Calculated properties

OFR2 gives C4H8N2O4 [C2/m] ([100]–[010] shear strain: +1.2%) (remark: doubtful) a hole mass (harmonic mean over directions) of 5.763 m_e.
PET-OMat-S (machine-learned potential) predicts that IrPt5Cu4 [P4/mmm] has an energy of formation of -0.08 eV per atom.
DFT (PBEsol) gives Cr2FeNi3 [P4/mmm] an energy of formation of 0.01 eV per atom.
r²SCAN+SOC predicts that Pb2FeTaO6 [P4/mmm] (remark: not the ground state) has a density of states within about 0.2 eV of the Fermi level of 0.105 states/eV per atom and a largest orbital moment on one atom, in size of 0.025 μB.
DFT (PBEsol) gives Ir2Cu [P2/m] (lattice parameters set to Co2Cu values) a mean distance to the nearest neighbour of 2.415 Å and a mean distance from the Ir site to its 12 nearest neighbours of 2.478 Å.
r²SCAN+rVV10 gives CO2 [Pbcn] (at 3 GPa) a volume of 11.6 Å³ per atom. In experiments on CO2 (Pa-3) at ambient pressure, the volume is 14.82 Å³/atom (150 K, diffraction).
HSE06 hybrid DFT predicts that PrAgO3 [R-3c] has a net moment of 0.36 μB per atom.
DFT (PBEsol) predicts that PuGa [I4/mmm] has a net moment of 2.71 μB per atom.
r2SCAN meta-GGA gives BeCu2GeS4 [Ama2] (remark: doubtful: two programs disagree under PBEsol) a refractive index at 589 nm of 3.057.
r2SCAN meta-GGA gives V4Pd4AgAu3 [C2] ((001) biaxial strain, ε = +1%) a net moment of 0.57 μB per atom.
HSE06+D3(BJ) predicts that Ti3S2Se2Te2 [P3m1] has a density of states within about 0.2 eV of the Fermi level of 0.178 states/eV per atom.
DFT (PBEsol) gives Fe2PdNi5 [Pbam] ((001) biaxial strain, ε = -1%) a density of states within about 0.4 eV of the Fermi level of 0.882 states/eV per atom, a spin polarisation near the Fermi level of -62.75 %, a largest spin moment on one atom of 2.909 μB, an energy relative to the unstrained cell of 1.940 meV/atom and a mean in-plane stress, positive in tension of -2.664 GPa.